We ran PBEsol on LiAgSc2Se3Te [P1] and found that its isotropic shear modulus μ (Hill approximation) is 6.84 GPa, its isotropic Young's modulus in the Voigt–Reuss–Hill (VRH) scheme is 19.36 GPa, its VRH Poisson's ratio is 0.416, its vL (polycrystal) is 3.328 km s⁻¹ and its S-wave velocity of the polycrystalline material is 1.262 km s⁻¹.

When I4 In2 Sr1 [C2/m, #12] (at 1 GPa) is calculated with r2SCAN, the a-axis lattice constant is 15.10 Å, the b-axis lattice constant is 4.715 Å, the lattice constant c is 10.28 Å, the volumetric mass density is 4.786 g/cc, the average nearest-neighbor distance ⟨dNN⟩ is 3.219 Å and the shortest In–neighbor distance in the first coordination shell is 3.178 Å.

We ran r2SCAN+D3(BJ) on Ga4SiGe3O14 [R-3m] (on the lattice of In4SiGe3O14) and found that its computed min. direct gap is 0.911 eV.

When Ca1 O4 V1 Zn1 [Imma, #74] is calculated with HISS, the computed Eg is 3.6 eV.

We ran MACE-MPA-0 (machine-learned potential) on Pd2 Pt1 Sn1 [P4/mmm, #123] and found that its formation energy is -0.5 eV atom⁻¹.

We ran PET-OMat-S (machine-learned potential) on C1 Mg1 N2 [I-42d, #122] and found that its average volume per atom is 14 Å^3/atom.

We ran r2SCANh on Ca1 In2 O4 [Cmcm, #63] (+1% biaxial strain in the (100) plane) and found that its computed Eg is 3.1 eV. Experimentally, unstrained Ca1 In2 O4 (orthorhombic, Pnma) has a band gap of 3.88 eV (powder, diffuse reflectance).

We ran HSE06 on La1 Rb1 S1 Se1 [R3m, #160] and found that its electron effective mass is 0.59 mₑ.

We ran GW (G0W0@HSE06) on beta-BaZrF6 (+1.5% biaxial strain in the (001) plane) and found that its computed min. direct gap is 11.19 eV.

We ran r2SCAN+rVV10 on S5 Se1 Sn2 W1 [P3m1, #156] and found that its formation energy is -0.5 eV atom⁻¹.

When F6 Tl1 V1 [R-3m, #166] is calculated with LDA, the B0 is 37 GPa.

We ran LDA on As1 Ga1 Ni1 [P4/nmm, #129] (remark: doubtful: it includes the strain energy of another functional's geometry) and found that its formation energy is -0.2 eV atom⁻¹.

We ran PBEsol on Au2 Cu1 Ga3 Sn3 Zr3 [P-1, #2] (-3% biaxial strain in the (010) plane, other dimensions held) and found that its density of states within about 0.4 eV of the Fermi energy is 0.385 states/eV per atom, its elastic strain energy is 30.56 meV per atom and its average in-plane stress (σxx + σyy)/2 (tensile > 0) is -9.677 GPa.

When D022 VAl3 [I4/mmm, #139] (+0.5% biaxial strain in the (110) plane) is calculated with PBEsol, the density of states within about 0.2 eV of the Fermi energy is 0.253 states/eV per atom, the ⟨vF⟩ is 2.005 10⁵ m/s, the elastic strain energy is 0.743 meV per atom and the average in-plane stress (σxx + σyy)/2 (tensile > 0) is 1.624 GPa.

When B1 Bi1 Ca1 O4 [C2/m, #12] is calculated with TM, the electron effective mass is 0.70 mₑ.

We ran r2SCAN on Ge3 Si3 Sn2 [Amm2, #38] and found that its average volume per atom is 25 Å^3/atom.

We ran GFN1-xTB (tight binding) on Al2 As1 Ga1 In1 P3 [Amm2, #38] and found that its average volume per atom is 23 Å^3/atom.

We ran HSE06 on Ir1 Ni1 Pt1 Ti1 [Pmmm, #47] and found that its average volume per atom is 13 Å^3/atom.

We ran HSE06 on Rh1 Sn2 [I4/mcm, #140] (+2% biaxial strain in the (001) plane, other dimensions held) and found that its computed Eg is 0.0 eV. In experiments on unstrained Rh1 Sn2 (C16, I4/mcm), the band gap is 0 eV (a metal, no gap).

We ran HSE06 on Ba2 Ca6 La3 Sr1 [I4mm, #107] and found that its density of states within about 0.4 eV of the Fermi energy is 1.166 states/eV per atom.

When S2 Se2 Sn1 Ti1 [Pm, #6] (at 4 GPa) is calculated with r2SCAN+D3(BJ), the average volume per atom is 21 Å^3/atom.

We ran r2SCAN on MnPtCu2 [I4/mmm] (+4.5% uniaxial strain along [110]) and found that its density of states within about 0.2 eV of the Fermi energy is 0.343 states/eV per atom, its ⟨vF⟩ is 7.126 10⁵ m/s, its degree of spin polarisation around EF is -27.86 %, its largest local magnetic moment (spin contribution) is 4.103 Bohr magnetons, its elastic strain energy is 12.32 meV per atom and its tension-positive uniaxial stress is 6.009 GPa.

When Al3 Ga1 In2 P6 [P3m1, #156] is calculated with r2SCAN, the lowest zone-center optical phonon frequency (negative if imaginary) is 43.54 1/cm, the average κL at 300 K is 35.19 W/m·K, the phonon thermal conductivity perpendicular to the c-axis at 300 K is 44.49 W/m·K and the mean phonon thermal conductivity κph at 300 K, excluding phonon-isotope scattering is 35.56 W/m·K.

We ran r2SCAN on Al2 N1 P1 [Pmc2_1, #26] (-1% biaxial strain in the (010) plane) and found that its a-axis lattice constant is 3.432 Å, its b-axis lattice constant is 6.085 Å, its lattice constant c is 5.561 Å, its volumetric mass density is 2.829 g/cc, its average nearest-neighbor distance ⟨dNN⟩ is 2.016 Å and its shortest Al–neighbor distance in the first coordination shell is 1.904 Å.

We ran optB88-vdW on TaWMo3 [I4mm] (remark: doubtful: it includes the strain energy of another functional's geometry) and found that its formation energy is -0.1 eV atom⁻¹.

When Ag1 Co1 Ti1 [I4mm, #107] is calculated with HSE12s, the B0 is 144 GPa.

When C2 N1 Nb1 Zr2 [I4/mmm, #139] is calculated with PBEsol+DMFT, the largest paramagnetic-state d-shell local moment at long times is 0.116 Bohr magnetons, the largest instantaneous d-shell magnetic moment is 1.623 Bohr magnetons and the quasiparticle mass enhancement is 1.046.

When Ag1 In2 Ni3 [P6/mmm, #191] is calculated with AM05, the formation energy is 0.0 eV atom⁻¹.

We ran r2SCAN on Al1 As2 In3 P2 [P3m1, #156] (-3% uniaxial strain along [1-100]) and found that its elastic strain energy is 6.648 meV per atom and its tension-positive uniaxial stress is -2.730 GPa.

When Ca1 Ru2 S6 [P-31m, #162] is calculated with r2SCAN, the formation energy is -0.7 eV atom⁻¹.

When Ga1 In1 Li2 Se4 [I-4, #82] is calculated with DD-r2SCANH, the computed Eg is 3.4 eV.

When Li3 Na1 Te2 [P-4m2, #115] is calculated with r2SCAN+D3(BJ), the average volume per atom is 25 Å^3/atom.